Simulation summary

Mo3NaN4 (P-3m1) by DFT-r2SCAN => volume 10.4 Å³ per atom
Cu2MgNd2 (P4/mbm) by DFT-r2SCAN => volume 23.3 Å³ per atom [experiment: volume 23.26 Å³/atom (diffraction)]
Ga8In3GdF36 (P321) by DFT-r2SCAN => volume 12.8 Å³ per atom
AlCo4FeMnSi (P4/mmm) by DFT-r2SCAN => volume 11.1 Å³ per atom
WCo (P63/mmc) by DFT-r2SCAN => volume 12.9 Å³ per atom
Ga2Te3 (C2221) by r2SCAN+rVV10 => volume 30.9 Å³ per atom
MoNaCsO4 (F-43m) by r2SCAN+rVV10 => volume 26.1 Å³ per atom
Mg3Y6O2N2Se6F2 (P-1) by r2SCAN+rVV10 => volume 18.4 Å³ per atom
Sc4SbO4(AsO4)3 (P-4m2) by DFT-r2SCAN => volume 11.9 Å³ per atom
Hg2Ti3C2 (R-3m) by DFT-r2SCAN => volume 14.4 Å³ per atom
Zr12Hf8O37S (P1) by r2SCANh => volume 12.0 Å³ per atom
Cu2TiO3 (C2/m) by r2SCAN+U => volume 11.5 Å³ per atom
Mo2ScN4 (P6_3/mmc) by DFT-r2SCAN => volume 10.0 Å³ per atom
Cs4Ta7Se14 (P-6) by DFT-r2SCAN => volume 27.4 Å³ per atom
L21 SnNbNi2 by r2SCAN+rVV10 => volume 14.4 Å³ per atom [experiment: volume 14.74 Å³/atom (diffraction)]
Zr4Ge3 (I-43d) by DFT-r2SCAN => volume 19.8 Å³ per atom
RhLaGe (P4/nmm) by DFT-r2SCAN => volume 22.0 Å³ per atom
Ag3Mg2AsO6 (P3112) by DFT-r2SCAN => volume 12.0 Å³ per atom
Si39C41 (I-4m2) by DFT-r2SCAN => volume 10.4 Å³ per atom
magnesium hexafluorostannate (MgSnF6) (R-3) by rev-vdW-DF2 => volume 13.5 Å³ per atom
Zn3Tl2Se4 (Ibam) by DFT-r2SCAN => volume 25.6 Å³ per atom
Fe6LiGe6 (Immm) by DFT-r2SCAN => volume 13.6 Å³ per atom [experiment: Fe6LiGe6 (P6/mmm): volume 13.64 Å³/atom (diffraction)]
IrCa3Cs (P2_1/c) by DFT-r2SCAN => volume 46.9 Å³ per atom
Na2CdSiSe4 (I-42m) by HSE06+D3 => volume 26.6 Å³ per atom
Cd2Cs2AsTeCl (I4mm) by DFT-r2SCAN => volume 34.6 Å³ per atom
CdHgGeS4 (Pc) by HSE06+D3 => volume 22.7 Å³ per atom
In2Pd (Fm-3m) by DFT-r2SCAN => volume 21.8 Å³ per atom
Nb6NaGe6Sb6 (I4/mmm) by r2SCAN+rVV10 => volume 19.9 Å³ per atom
Ti11IrO24 (C2) by r2SCAN+U => volume 11.5 Å³ per atom
Sc4Ge7Cl (Cmcm) by DFT-PBEsol => volume 18.0 Å³ per atom
OsW2Ta (P4/nmm) by revTPSS => volume 15.8 Å³ per atom
Ti2CBi (R-3m) by DFT-r2SCAN => volume 16.1 Å³ per atom